wadeite-type K2SnSi3O9: calculated and measured properties

### Volume
| source | value | notes |
|---|---|---|
| r2SCAN meta-GGA | 13.7 Å³/atom | calculated |
| experiment | 13.75 Å³/atom | diffraction |